Experimentally, HfO2 (P21/c) has a bulk modulus of 195 GPa (X-ray diffraction under pressure). PBE predicts that m-hafnia has an incompressibility of 198 GPa.
r2SCAN predicts that tetragonal Ba2ZrTiO6 [P4/mmm] (+2% uniaxial strain along [001]) (remark: doubtful) has a hole effective mass m_h* harmonically averaged over directions of 1.332 m₀.
MACE-MPA-0 (machine-learned potential) predicts that rhombohedral InAlPAs [R3m] (+6.75% shear strain between [1-100] and [0001]) has a lowest ω_opt(Γ) (< 0 if imaginary) of 77.19 cm⁻¹.
rev-vdW-DF2 gives hexagonal MoReS2Te2 [P-6m2] (at 6 GPa) a mean atomic volume of 20.1 Å³ per atom.